DFT results

Q: What does PBEsol give for MgPt (P4/mmm)?
A: The cell volume per atom is 15.3 Å³ per atom.

Task: estimate the rev-vdW-DF2 result for trigonal GST225.
Answer: cell volume per atom 30.0 Å³ per atom

Task: estimate the r²SCAN+U+rVV10 result for PtVF8 (Pmna).
Answer: cell volume per atom 11.9 Å³ per atom

Task: estimate the r2SCAN result for Co4Sn6Te3S3 (P-1) (without spin polarization).
Answer: cell volume per atom 21.6 Å³ per atom

Q: What does r2SCAN give for Cu2AlO2 (P-3m1)?
A: The cell volume per atom is 10.3 Å³ per atom.

Task: estimate the r2SCAN result for Ir4Zn3Al (Im-3m).
Answer: cell volume per atom 13.5 Å³ per atom

Task: estimate the r2SCAN result for ZrSnO4 (Pmn21).
Answer: cell volume per atom 12.5 Å³ per atom

Q: What does r2SCAN give for LiAu7 (Fm-3m)?
A: The cell volume per atom is 17.1 Å³ per atom.

Q: What does r²SCAN+rVV10 give for Sr2TiGeO6 (P4/mmm)?
A: The cell volume per atom is 11.4 Å³ per atom.

Q: What does r2SCAN give for Ni2HgCd (Fdd2)?
A: The cell volume per atom is 15.4 Å³ per atom.

In experiments on CuFeO2 (R-3m), the volume is 11.41 Å³/atom (diffraction).
Task: estimate the r²SCAN+rVV10 result for rhombohedral copper(I) ferrite.
Answer: cell volume per atom 11.2 Å³ per atom

Q: What does r²SCANh give for Ta2V4O9 (P-3c1)?
A: The cell volume per atom is 11.1 Å³ per atom.

Task: estimate the r2SCAN result for CdIn7Ga2ON9 (Pmc21).
Answer: cell volume per atom 14.7 Å³ per atom

Q: What does rev-vdW-DF2 give for B25C6N25 (Pm)?
A: The cell volume per atom is 8.9 Å³ per atom.

Q: What does r2SCAN give for YNbN2 (I41/amd)?
A: The cell volume per atom is 12.3 Å³ per atom.

Q: What does r2SCAN give for Nb6InSi (P-4)?
A: The cell volume per atom is 18.2 Å³ per atom.